MoSn3S8 (R-3m) by PW91 → lowest zone-center optical phonon frequency (negative if imaginary) -69.63 cm-1
rocksalt ZrN (Fm-3m) by revPBE → mean density of states in a window of roughly ±0.2 eV centred on EF 0.343 states/eV per atom, Fermi velocity averaged over the Fermi surface 9.964 10⁵ m/s, Voigt–Reuss–Hill shear modulus 148.1 GPa, VRH-averaged elastic modulus E 369.1 GPa, C11 512.6 GPa, C12 107.0 GPa; vs experimental value: shear modulus 160 GPa, Young's modulus 340 GPa (sound velocity), C11 471 GPa (295 K, neutron scattering), C12 88 GPa (295 K, neutron scattering)
zincblende CuCl (F-43m), -1% uniaxial strain along [001] by PBEsol → density 4.434 g/cm³, mean distance to the closest neighbouring atom 2.292 angstrom, smallest first-neighbour distance of chlorine 2.292 angstrom, longest Cl bond length in the first coordination shell 2.292 angstrom, avg. transverse strain εT 0.451 %; vs experimental value: unstrained CuCl (cubic, F-43m): density 4.14 g/cm³ (298 K)
wurtzite CdSe (P63mc) by PBE+D3(BJ) → C33 79.20 GPa, C44 10.04 GPa, Voigt-Reuss-Hill Poisson ratio ν_VRH 0.393, polycrystalline P-wave velocity 3.494 km s⁻¹, shear sound speed (polycrystalline) 1.466 km s⁻¹, Debye temperature ΘD from the average sound velocity 160.9 K; vs experimental value: C33 83.6 GPa (hexagonal, single crystal, constant electric field), C44 13 GPa, Poisson's ratio 0.37, longitudinal speed of sound 3.86 km/s (300 K), transverse speed of sound 1.622 km/s (polycrystal, 295 K, ultrasonic pulse-echo), Debye temperature 180 K
Mg2Cd2SeTe3 (Cm), -1.6% uniaxial strain along [001] by LAK → calculated smallest valence-to-conduction band gap at the same k-point 1.983 eV
BaPbH6 (R-3m) by PBEsol (remark: without LO-TO splitting) → top zone-centre optical mode 1373 cm-1
CaH12O6Br2 (P321), +1% uniaxial strain along [0001], other dimensions held by LAK → electron effective mass 0.41 m_e
RuNiGeSi (P21), +1% uniaxial strain along [010], other dimensions held by PBEsol → mean distance to the closest neighbouring atom 2.402 angstrom, smallest first-neighbour distance of silicon 2.404 angstrom, longest Si bond length in the first coordination shell 2.975 angstrom
Hf2ZrMoN4 (P3m1) by PBEsol → volume 11.4 A^3/atom
HfTiGeSi3 (C2) by PBEsol → calculated band gap Eg 0.00 eV
Na3LiS4 (P3m1), -1% biaxial strain in the (0001) plane by PET-OMat-S (machine-learned potential) → energy relative to the unstrained structure 1.065 meV atom⁻¹, average of the two in-plane principal stresses (tension taken as positive) -0.825 GPa
TiNbN2 (I41/amd) by PBE → volume 10.2 A^3/atom